crystal, symmetry, case, measured, theory, remark, result
C54 titanium disilicide, -, "(010)-oriented surface, film thickness 6.1 Å", -, DFT (PBE), -, electronic DOS in a window of about ±0.2 eV centered on the Fermi energy 0.590 states/eV per atom
zinc-blende aluminium nitride, -, "(110)-oriented surface, film thickness 7.7 Å", "bulk AlN (zinc blende, F-43m): band gap = 5.34 eV (indirect)", HSE06@PBE, -, computed band gap 3.60 eV
ordered AlP0.6As0.4, "Cm, monoclinic", "neutral arsenic vacancy (site 2 of 2), 30 atoms per supercell", -, WC, doubtful, M_tot per cell 0.303 μB; max. atomic spin moment m_s 0.069 μB
YTh3, Pm-3m, "(111) surface, 8.6 Å film", -, DFT (PBEsol), -, electronic DOS in a window of about ±0.2 eV centered on the Fermi energy 1.617 states/eV per atom
Ge4CoSi11, Cm, close pair, -, SevenNet-l3i5 (machine-learned potential), -, pair association energy (negative favors association) 0.794 eV
FeTeS, P21/c, "(001) surface, 8.9 Å film", -, DFT (PBE), doubtful, surface formation energy 0.37 J/m2
TaWSi2C4, "P3m1, trigonal", -, -, revPBE, -, electronic DOS in a window of about ±0.4 eV centered on the Fermi energy 0.370 states/eV per atom
rhombohedral perovskite cesium tribromogermanate, -, "(11-20)-oriented surface, film thickness 8.0 Å", -, PBE+D3, -, E_vac − E_CBM 3.21 eV
Zn2ZrTiO6, C2/m, -, -, DFT (PBE), -, enthalpy of formation -2.43 eV per atom
Al4TeSeSO, -, sheet, -, DFT (PBEsol), -, highest Γ-point phonon frequency of the simulation cell 565.7 cm^-1; mixing enthalpy ΔH_mix with respect to Al4TeSeS2 and Al4TeSeO2 in the same 2D structure 26.82 meV/atom
elemental selenium, "Pm-3m, cubic", "substitutional sulfur, site fraction 1/64", -, SCAN, doubtful: it includes the strain energy of another functional's geometry, ΔE_sub 0.64 eV
ordered Ge0.5Si0.5O2, "P21, monoclinic", "neutral silicon vacancy, supercell size: 24 atoms, reference: pure elements", -, DFT (PBEsol), -, E_f 15.09 eV
HfSTe, "P3m1, trigonal", "two-dimensional crystal, 4L", -, PBE+D3(BJ), doubtful: the differences between the cells may be largely numerical noise or rounding, electronic DOS in a window of about ±0.2 eV centered on the Fermi energy 0.220 states/eV per atom
Mg2TiSiO6, "R3, rhombohedral", "substitutional gallium impurity at the silicon site, site fraction 1/4", -, DFT (PBE), -, M_tot per cell 1 μB; max. atomic spin moment m_s 0.097 μB
CrNbC2, "P-6m2, hexagonal", "(11-20)-oriented surface, film thickness 7.3 Å", -, DFT (PBE), doubtful, electronic DOS in a window of about ±0.2 eV centered on the Fermi energy 0.845 states/eV per atom
GaAl4P3As2, "Imm2, orthorhombic", -, -, DFT (PBEsol), doubtful: it includes the strain energy of another functional's geometry, enthalpy of formation -0.48 eV per atom
ordered InP0.5Sb0.5, "R3m, rhombohedral", "(11-20)-oriented surface, film thickness 4.4 Å", -, PBEsol+D3(BJ), -, computed band gap 1.53 eV
copper chromium disulfide, "R3m, rhombohedral", "substitutional nickel impurity at the chromium site, site fraction 1/7", -, DFT (r2SCAN), "doubtful: the moment doesn't fit the electron count, so bands are partly filled on this k-mesh", M_tot per cell 19.15 μB; max. atomic spin moment m_s 2.757 μB
Heusler Ni2MnSn, Fm-3m, -, volume = 13.91 Å³/atom (diffraction), PET-OMat-S (machine-learned potential), -, average volume per atom 13.8 Å^3/atom
BiSbSeTe2, "P2/m, monoclinic", -, -, PET-OMat-S+D3(BJ) (machine-learned potential), -, min. optical phonon freq. at Γ (imag. as negative) 43.78 cm^-1
ordered W0.5Mo0.5Si2, -, "(100)-cut slab, approximately 8 Å in thickness, {001}-oriented with respect to the parent tetragonal axes", -, optB86b-vdW, -, electronic DOS in a window of about ±0.2 eV centered on the Fermi energy 0.544 states/eV per atom
Ga2Al3P4As, "Cm, monoclinic", "(010)-oriented surface, film thickness 5.8 Å", -, revPBE, -, E_vac − E_CBM 4.92 eV
CdMnSSe, "R3m, rhombohedral", "(11-20)-oriented surface, film thickness 7.6 Å", -, DFT-LDA, not the ground state, magnetic moment per atom 1.24 μB/atom
ordered PbS0.5Te0.5, "R-3m, rhombohedral", "(11-20)-oriented surface, film thickness 4.4 Å", -, WC, -, E_vac − E_CBM 3.33 eV
cadmium monosulfide, "I-4m2, tetragonal", +2% biaxial strain in the (001) plane, "unstrained CdS (greenockite, P63mc): band gap = 2.4 eV", DFT (PBE), -, computed largest spacing between adjacent energy levels near the Fermi level 0.929 eV; computed HOMO-LUMO gap 0.929 eV
CdIn3, "P63/mmc, hexagonal", "(0001)-oriented surface, film thickness 10.8 Å", -, DFT (PBE), -, surface formation energy 0.30 J/m2
cadmium monoxide, "Fm-3m, cubic", "substitutional indium impurity at the cadmium site, dopant: In, 12.5%", -, DFT (PBEsol), -, electronic DOS in a window of about ±0.4 eV centered on the Fermi energy 0.061 states/eV per atom
zinc-blende Si0.5Ge0.5, "F-43m, cubic", "(110)-oriented surface, slab thickness 3.9 Å, H-passivated", -, DFT (PBE), -, valence band maximum below the vacuum level 4.78 eV
In3PAsSb, "P3m1, trigonal", "(11-20)-oriented surface, film thickness 4.4 Å", -, PBE+D3(BJ), -, valence band maximum below the vacuum level 5.02 eV
ordered Sc0.5In0.5N, "R-3m, rhombohedral", -, -, DFT (PBEsol), -, average volume per atom 11.9 Å^3/atom
Ga2AlAs3, "Cm, monoclinic", "(010)-oriented surface, film thickness 12.1 Å", -, HSE06@PBE, -, computed smallest direct gap 1.824 eV
Ti2Ni2GeSi, "P21/m, monoclinic", "(010)-oriented surface, film thickness 3.7 Å", -, DFT (PBEsol), -, WF 4.52 eV